First-principles data

PBE+D3(BJ) gives trigonal ordered In0.5Ga0.5S0.5Se0.5 (space group P3m1, #156) a lattice constant a of 3.811 Å and a c-axis lattice parameter of 16.03 Å.
GGA-PBEsol predicts that tetragonal RuLaSi (space group P4/nmm, #129) has a lattice constant a of 4.211 Å and a c-axis lattice parameter of 7.019 Å. In experiments on RuLaSi (P4/nmm), a = 4.211, c = 7.078 Å (diffraction).
GGA-PBE predicts that Ga substituting for Si (site 4 of 9) in Sn5Si9 (space group Cm) (1 in 27) has a lattice constant a of 7.214 Å, a b-axis length of 4.164 Å, a c-axis lattice parameter of 24.11 Å, an average bond length at the dopant site (4 nearest neighbors) of 2.553 Å and a relative change in volume per atom of 0.245 %.
GGA-PBEsol predicts that trigonal BaSi2 has a lattice constant a of 4.048 Å, a c-axis lattice parameter of 5.207 Å, a density of 4.348 g/cm³, a mean NN distance of 2.702 Å and a smallest interatomic separation of 2.412 Å. As measured, BaSi2 (P-3m1) has a = 4.065, c = 5.347 Å (polycrystal, powder XRD) and a density of 4.26 g/cm³ (high-pressure form, EuGe2 type).
GGA-PBE gives S replacing P (next to 3 Al and 1 In) in monoclinic ordered In0.25Al0.75P0.5As0.5 (space group Pm, #6) (under +2.4% of biaxial strain in the (001) plane ({0001} on the underlying hexagonal axes), 1 in 8) a lattice constant a of 6.942 Å, a b-axis length of 4.143 Å, a c-axis lattice parameter of 7.171 Å, an average bond length at the dopant site (4 nearest neighbors) of 2.559 Å and a relative change in volume per atom of -0.444 %.
GGA-PBEsol gives Ge replacing P in rhombohedral ordered Ga0.5Al0.5P0.5Sb0.5 (space group R3m, #160) (1 in 7) a lattice constant a of 4.077 Å, a c-axis lattice parameter of 20.48 Å, an average bond length at the dopant site (4 nearest neighbors) of 2.459 Å and a relative change in volume per atom of 0.350 %.
r2SCAN meta-GGA predicts that As replacing Te in rhombohedral SnPbSTe (space group R3m, #160) (1 in 7) has a lattice constant a of 4.331 Å, a c-axis lattice parameter of 21.50 Å, an average bond length at the dopant site (6 nearest neighbors) of 3.002 Å and a relative change in volume per atom of -1.799 %.
rVV10 gives monoclinic ordered SnPtS1.5Se2.5 (space group Pm, #6) a lattice constant a of 5.677 Å, a b-axis length of 3.803 Å, a c-axis lattice parameter of 13.10 Å, a density of 6.570 g/cm³, a mean NN distance of 2.551 Å and a lattice angle β of the conventional cell of 91.11 degrees.
r2SCAN meta-GGA gives Sn2GeSi7 (space group Cm) a lattice constant a of 6.962 Å, a b-axis length of 4.019 Å and a c-axis lattice parameter of 16.63 Å.
GGA-PBEsol gives MnP-type PdGe (space group Pnma) a lattice constant a of 5.708 Å, a b-axis length of 3.579 Å, a c-axis lattice parameter of 6.198 Å, a density of 9.394 g/cm³, a mean NN distance of 2.483 Å and a smallest interatomic separation of 2.483 Å. In the lab, it shows a = 5.8, b = 3.5 Å (powder, X-ray diffraction, on the paper's own axes).
GGA-PBE gives orthorhombic Al2InN3 (space group Cmc21, #36) a lattice constant a of 9.831 Å, a b-axis length of 5.654 Å and a c-axis lattice parameter of 5.250 Å.
r2SCAN meta-GGA predicts that Zn substituting for Pt (next to 5 Ge, 4 Ni and 1 Si) in Pt2Ni2SiGe3 (space group Pm) (1 in 8) has a lattice constant a of 5.463 Å, a b-axis length of 3.591 Å, a c-axis lattice parameter of 5.975 Å, an average bond length at the dopant site (10 nearest neighbors) of 2.633 Å and a relative change in volume per atom of -0.054 %.
r2SCAN meta-GGA gives Ti replacing Nb in 1:2 ordered perovskite Nb2MgBa3O9 (25% Ti) a lattice constant a of 5.766 Å, a c-axis lattice parameter of 7.082 Å, an average bond length at the dopant site (6 nearest neighbors) of 1.999 Å and a relative change in volume per atom of -0.753 %.
r2SCAN meta-GGA predicts that As replacing S (4-fold site) in hexagonal CuS (5.56% As) has a lattice constant a of 3.776 Å, a c-axis lattice parameter of 16.39 Å, an average bond length at the dopant site (4 nearest neighbors) of 2.338 Å and a relative change in volume per atom of 0.643 %.
r2SCAN+D3(BJ) predicts that Sn2SSe3 (space group P-3m1) has a lattice constant a of 3.785 Å and a c-axis lattice parameter of 24.59 Å.
GGA-PBEsol predicts that rhombohedral SnCdO3 has a lattice constant a of 5.484 Å, a c-axis lattice parameter of 14.95 Å, a density of 7.144 g/cm³, a mean NN distance of 2.090 Å and a smallest interatomic separation of 2.058 Å. Experimentally, it has a = 5.453, c = 14.96 Å (ilmenite, 298 K). Experimentally, SnCdO3 (perovskite type, Pnma) has a density of 7.615 g/cm³ (X-ray cell volume).
GGA-PBE gives Cd replacing Li in monoclinic AgLiCl2 (space group C2/m, #12) (1 in 8) a lattice constant a of 12.87 Å, a b-axis length of 3.876 Å, a c-axis lattice parameter of 6.793 Å, an average bond length at the dopant site (6 nearest neighbors) of 2.918 Å and a relative change in volume per atom of 4.549 %.
rev-vdW-DF2 gives vanadium replacing W in 2H-WTe2 (space group P63/mmc, #194) (1 in 8) a lattice constant a of 3.544 Å, a c-axis lattice parameter of 13.99 Å, an average bond length at the dopant site (6 nearest neighbors) of 2.691 Å and a relative change in volume per atom of -0.450 %.
GGA-PBEsol gives Ga replacing Si (site 2 of 5) in trigonal SiC (space group P3m1, #156) (1 in 20) a lattice constant a of 3.085 Å, a c-axis lattice parameter of 12.68 Å, an average bond length at the dopant site (4 nearest neighbors) of 1.990 Å and a relative change in volume per atom of 0.906 %.
PBE+D3(BJ) gives TiSnS4 (space group C2/m) a lattice constant a of 12.68 Å, a b-axis length of 3.523 Å, a c-axis lattice parameter of 6.244 Å, a density of 3.990 g/cm³, a mean NN distance of 2.467 Å and a lattice angle β of the conventional cell of 118.4 degrees.
GGA-PBEsol gives Ta replacing Ti in tetragonal ZnCuTi2Si4 (space group P-4m2, #115) (12.5% Ta) a lattice constant a of 3.568 Å, a c-axis lattice parameter of 8.566 Å, an average bond length at the dopant site (12 nearest neighbors) of 2.747 Å and a relative change in volume per atom of 0.403 %.
GGA-PBEsol predicts that orthorhombic ZnAgPt2 (space group Pmmm, #47) (under +1% of biaxial strain in the (100) plane ({100} on the underlying tetragonal axes)) has a lattice constant a of 2.795 Å, a b-axis length of 3.705 Å and a c-axis lattice parameter of 5.815 Å.
GGA-PBEsol gives hcp Zr a lattice constant a of 3.181 Å and a c-axis lattice parameter of 5.124 Å. Measurements on it find a = 3.23, c = 5.14 Å (hcp, 298 K).
r2SCAN+D3(BJ) gives Cl replacing I in demicheleite-(I) (BiSI) (1 in 8) a lattice constant a of 8.551 Å, a b-axis length of 4.151 Å, a c-axis lattice parameter of 10.33 Å, an average bond length at the dopant site (2 nearest neighbors) of 2.880 Å and a relative change in volume per atom of -1.740 %.